Calculated properties

compound, symmetry, case, measured, functional, remark, result
Hf6TaNbAl4, C2/m, -, -, rev-vdW-DF2, -, density of states within about 0.4 eV of the Fermi level 0.797 states/eV per atom
Sr2HgO2Br2, C2/m, -, -, r2SCAN, without LO-TO splitting, top optical phonon 591 cm⁻¹
Pd4Zn2GaSn, P4/mmm, -, -, PBEsol, -, volume 14.8 Å³ per atom
MgSnF6, Fm-3m, -, -, r2SCAN, -, lowest optical phonon at the zone centre (negative if imaginary) -49.94 cm⁻¹; mean electronic relative permittivity 1.881; long-wavelength refractive index (mean over directions) 1.371; birefringence (extraordinary less ordinary index) 0.000
Al3BP4, Amm2, in the Ga3BP4 lattice, -, r2SCAN, -, theoretical smallest direct gap 1.280 eV
TaAg2In, P2/m, -, -, vdW-DF, -, theoretical band gap 0.00 eV
RbPS3, Immm, -, -, SCAN+rVV10, -, energy of formation -0.88 eV per atom
CaRuPdIn, F-43m, -, -, HSE06, -, density of states within about 0.2 eV of the Fermi level 0.461 states/eV per atom; mean Fermi velocity 5.965 10⁵ m/s; shear modulus (Hill average) 50.72 GPa; Young's modulus (Hill average) 131.6 GPa; elastic constant C11 163.9 GPa; elastic constant C12 80.64 GPa
Cu4Ni2Sn3Sb3, R32, "+3% biaxial strain in the (11-20) plane, other dimensions held", -, PBEsol, -, "density of states within about 0.4 eV of the Fermi level 0.431 states/eV per atom; energy relative to the unstrained cell 21.34 meV/atom; mean in-plane stress, positive in tension 5.824 GPa"
TiSnPt2S7Te, Cm, -, -, PBEsol, -, shear modulus (Hill average) 25.48 GPa; Young's modulus (Hill average) 65.11 GPa; highest zone-centre vibration of the computed cell 411.0 cm⁻¹; energy of mixing from Sn2Pt2S7Te and Ti2Pt2S7Te in the Cm structure 14.26 meV/atom; Poisson's ratio (Hill average) 0.278; longitudinal speed of sound in a polycrystal 3.736 km/s
LiNbO3-type MgTiO3, R3c, -, "MgTiO3 (R-3): Debye temperature 687 K (from elastic constants, from the density and sound velocities measured by Liebermann); MgTiO3 (ilmenite structure, R-3): longitudinal speed of sound 8.38 km/s (polycrystal), transverse speed of sound 4.49 km/s (polycrystal)", PET-OMat-S (machine-learned potential), -, elastic constant C44 60.94 GPa; Poisson's ratio (Hill average) 0.290; longitudinal speed of sound in a polycrystal 8.132 km/s; transverse speed of sound in a polycrystal 4.426 km/s; elastic Debye temperature 670.8 K
K2CaSnO4, P2/m, -, -, PBEsol, doubtful, hole mass (harmonic mean over directions) 1.248 m_e
ZrPtPdIn, F-43m, -, -, HSE06, -, density of states within about 0.2 eV of the Fermi level 0.502 states/eV per atom; mean Fermi velocity 5.274 10⁵ m/s; shear modulus (Hill average) 37.75 GPa; Young's modulus (Hill average) 105.2 GPa; elastic constant C11 187.0 GPa; elastic constant C12 153.4 GPa
H4SnNI3, R3, -, -, r2SCAN, -, mean electron mass 0.53 electron masses
Hf2Zn2Sn, Cmmm, -, -, LDA, doubtful: it includes the strain energy of another functional's geometry, energy of formation -0.31 eV per atom
PtGe2, Fm-3m, -, -, PBEsol, -, highest zone-centre vibration of the computed cell 219.5 cm⁻¹